Crystal	Symmetry	Case	Theory	Remark	top zone-centre optical mode [1/cm]	expt.
ScZn2	P6/mmm	at 3 GPa	DFT (PBEsol)	without LO-TO splitting	238	-
TiSiC2	P3m1	-	PET-MAD-S 1.6 (machine-learned potential)	without LO-TO splitting	873	-
ScTiN2	P4/mmm	at 5 GPa	DFT (PBEsol)	without LO-TO splitting	624	-
ScCu2	I4/mmm	+0.8% biaxial strain in the (001) plane	PET-MAD-S 1.6 (machine-learned potential)	without LO-TO splitting	255	-
tetragonal Pb2TiNbO6	P4/mmm	-	DFT (PBEsol)	without LO-TO splitting	631	-
rhombohedral AuCrO2	R-3m	lattice fixed to that of AgCrO2	DFT (r2SCAN)	without LO-TO splitting	638	-
rhombohedral K4BiNbCl12	R-3m	-	MACE-MPA-0 (machine-learned potential)	without LO-TO splitting	348	-
YSc2InN4	I-4m2	-	MACE-MPA-0 (machine-learned potential)	without LO-TO splitting	492	-
cubic Sn3SiC4	P-43m	-	SevenNet-l3i5 (machine-learned potential)	without LO-TO splitting	660	-
cubic mercury(II) telluride	F-43m	uniaxial strain ∥ [001]: +2.4%	Stillinger-Weber (force field)	without LO-TO splitting	170	HgTe (zinc blende, F-43m): highest zone-centre phonon 116 cm⁻¹ (film, 1.5 K, resonant Raman scattering)
tetragonal Cr2Ni3Zn	P4/mmm	-	MACE-MPA-0 (machine-learned potential)	without LO-TO splitting	259	-
cubic SrSnO3	Pm-3m	on the lattice of BaSnO3	DFT (PBEsol)	without LO-TO splitting	625	-
monoclinic YTaS4	C2/c	-	SevenNet-l3i5 (machine-learned potential)	without LO-TO splitting	413	-
SrCaZr2O6	P4/mmm	-	rigid-ion Morse (force field)	without LO-TO splitting	920	-
orthorhombic YScInN3	Imm2	-	DFT-LDA	without LO-TO splitting	545	-
ZrC	Fm-3m	on the lattice of TiC	DFT (PBE)	without LO-TO splitting	638	-